First-principles data

HfSi2N4 (space group R3m), -2% biaxial strain in the (11-20) plane by HSE06@PBE -> theoretical direct band gap 3.563 eV
AlPO4 (space group I-4), +2% biaxial strain in the (001) plane, other dimensions held by HSE06@PBE -> theoretical VBM–CBM gap 7.5 eV; vs experimental value: unstrained AlPO4 (phase not stated): optical gap = 8.1 eV
HMnO2 (space group Cmcm) by PET-OMat-S (machine-learned potential) -> atomic volume 9 Å^3/atom; vs experimental value: HMnO2 (Pnma): volume = 8.72 Å³/atom (diffraction)
LaIn2N3 (space group P-3m1) by r2SCAN+rVV10+SOC (remark: doubtful) -> harmonic average of the effective mass of holes over crystal directions 0.546 m₀
diamond cubic silicon by DFT-LDA -> atomic volume 20 Å^3/atom; vs experimental value: volume = 20.02 Å³/atom (298 K, diffraction)
HfCrSb2 (space group P-3m1) by PW91 (remark: not the ground state) -> density of states N(E) averaged over approximately E_F ± 0.2 eV 0.606 states/eV per atom, Fermi velocity averaged over the Fermi surface 3.969 10⁵ m/s, spin polarisation near the Fermi level 32.16 %, largest single-site spin moment (m_max) 3.450 μ_B
Ca2ZrSnO6 (space group P4/mmm) by DFT (PBEsol) -> K_0 165 GPa
WO3 (space group Cmcm), +1.2% uniaxial strain along [001] by MACE-MPA-0 (machine-learned potential) -> strain energy E_s 2.810 meV/atom, uniaxial tensile stress (negative in compression) 5.222 GPa
ε-iron monosilicide (space group P213), -4.5% uniaxial strain along [111] by vdW-DF2 -> min. optical phonon freq. at Γ (imag. as negative) 198.9 cm^-1
Mn3Al (space group I4/mmm), +2% biaxial strain in the (001) plane, other dimensions held by r2SCAN meta-GGA (remark: doubtful) -> strain energy E_s 6.982 meV/atom, mean in-plane stress σ_∥ (positive = tensile) 4.093 GPa
Al3Ni2 (space group R-3m), +3% biaxial strain in the (11-20) plane by SevenNet-l3i5 (machine-learned potential) -> strain energy E_s 12.05 meV/atom, mean in-plane stress σ_∥ (positive = tensile) 4.511 GPa
NbWMo (space group P3m1) by DFT (PBEsol) -> cell length a 4.484 angstrom, cell parameter along the c axis 2.761 angstrom, density 12.87 g cm⁻³, average nearest-neighbor distance ⟨d_NN⟩ 2.741 angstrom, minimum first-shell coordination distance d_min of Mo 2.740 angstrom, longest center-to-vertex distance in the Mo coordination polyhedron 2.761 angstrom
NbW (space group Pm-3m) by DFT (PBEsol) -> density of states N(E) averaged over approximately E_F ± 0.4 eV 0.678 states/eV per atom
ScGaGeSiO7 (space group P1), -3% biaxial strain in the (001) plane by HSE06 hybrid DFT -> theoretical direct band gap 5.946 eV
ordered CdS0.5Se0.5 (space group P-4m2), -2% uniaxial strain along [100] by PET-OMat-S (machine-learned potential) -> min. optical phonon freq. at Γ (imag. as negative) 47.32 cm^-1
SrScIr4 (space group F-43m), +3% biaxial strain in the (001) plane by DFT (PBEsol) -> density of states N(E) averaged over approximately E_F ± 0.2 eV 0.803 states/eV per atom, strain energy E_s 12.90 meV/atom, mean in-plane stress σ_∥ (positive = tensile) 3.628 GPa
BaPbHf2O6 (space group Pmm2) by PBE+U -> CBM effective mass 0.90 m₀
FeCoNi2 (space group F-43m) by PET-OMat-S (machine-learned potential) -> atomic volume 11 Å^3/atom
TlF (thallium(I) fluoride) (space group Pm-3m) by DFT (PBE) -> CBM effective mass 0.24 m₀
ordered SnS0.8Se0.2 (space group I4/mmm) by DFT-LDA -> formation energy -0.5 eV atom⁻¹
InGa3PSb3 (space group R3m), on the lattice of InGa3AsSb3 by DFT (PBE) (remark: doubtful) -> density of states N(E) averaged over approximately E_F ± 0.2 eV 0.032 states/eV per atom
Ga2MnGeTe5 (space group P3m1) by DFT-LDA (remark: doubtful: it includes the strain energy of another functional's geometry) -> formation energy -0.1 eV atom⁻¹
AgBi2 (space group I4/mmm) by DFT (PBEsol) -> density of states N(E) averaged over approximately E_F ± 0.2 eV 0.524 states/eV per atom, Fermi velocity averaged over the Fermi surface 9.265 10⁵ m/s
PbLa2TiO6 (space group R-3) by LDA (VWN) -> theoretical VBM–CBM gap 2.0 eV